Calculated properties

The (112̄0) surface plane of CuCo [No. 187] (9.9 Å thick) was studied in RPBE, where its net magnetic moment equals 0.8 μB/atom.

Within DFT (LDA), AgNaH₂O₂ [No. 5] (remark: doubtful: it relaxed to a cell whose proportions differ from the given one's by over 8%) is found to have a density of states within about 0.4 eV of the Fermi level of 0.034 states/eV per atom.

A (111)-oriented film of Ta (roughly 13 angstroms thick) was studied in DFT-PBE, where its calculated band gap equals 0.0 eV.

In experiments on the (111) surface of W (Im-3m), the work function is 4.35 eV (single crystal, (111) face). The (111) surface plane of W (5.5 Å thick) was studied in DFT-PBE, where its work function equals 4.2 eV.

As measured, TiSi2 (Cmcm) has a = 3.55, b = 13.49, c = 3.55 Å (film, X-ray diffraction, on the paper's own axes). C49-TiSi₂ was studied in DFT (r2SCAN), where its lattice constant a equals 3.529 Å, its lattice constant b equals 13.54 Å and its lattice constant c equals 3.563 Å.

Within DFT-PBEsol, the (110) surface plane of monoclinic In₂Ge₂O₇ (5.2 Å thick) is found to have a surface energy of 1.0 J/m2.

ordered Sn₀.₅Si₀.₂₅Ge₀.₂₅O₂ [No. 71] was studied in DFT-PBE, where its mean distance from Si to its 6 nearest neighbours equals 1.847 Å.

ordered InP₀.₄As₀.₄Sb₀.₂ [No. 119] was studied in DFT (LDA), where its bulk modulus equals 60 GPa.

The (100) surface plane of Mo₂Ti₂CN [No. 119] (8.4 Å thick) was studied in DFT-PBEsol, where its calculated band gap equals 0.0 eV.

The (110) surface plane of InScYN₃ [No. 107] (9.5 Å thick) was studied in revTPSS (remark: doubtful: it includes the strain energy of another functional's geometry), where its surface energy equals 1.0 J/m2.

The (010) surface plane of InAl₅N₆ [No. 12] (13.3 Å thick) was studied in DFT (r2SCAN), where its electron affinity equals 3.8 eV.

Within DFT-PBEsol, Au substituting for Rh in Zr2Rh [I4/mcm] (1 in 8) is found to have a density of states within about 0.4 eV of the Fermi level of 1.221 states/eV per atom.

The (010) surface of Ba6SiGeI4 [Fdd2] (3.6 Å film) was studied in DFT-PBE, where its ionization energy equals 2.6 eV.

A (010)-oriented film of ordered Hf₀.₅Zr₀.₅O₂ (thickness ≈ 10 Å, indices referred to the ordered cell, S substituted for the outermost O) was studied in DFT-PBE, where its mean distance to the nearest neighbour equals 2.182 Å, its height between the outermost atoms equals 10.03 Å and its distance from a replaced site to the nearest atom of the rest of the film equals 2.602 Å.

V_Mo⁰ (site 1 of 2) in δ-MoN [No. 186] (supercell of 32 atoms, under nitrogen-rich conditions) was studied in DFT (r2SCAN) (remark: doubtful: it includes the strain energy of another functional's geometry), where its formation energy equals 0.1 eV.

The (010) surface plane of ordered In₀.₈Ga₀.₂P₀.₂As₀.₈ [No. 44] (8.4 Å thick) was studied in DFT-PBEsol, where its ionization energy equals 4.9 eV.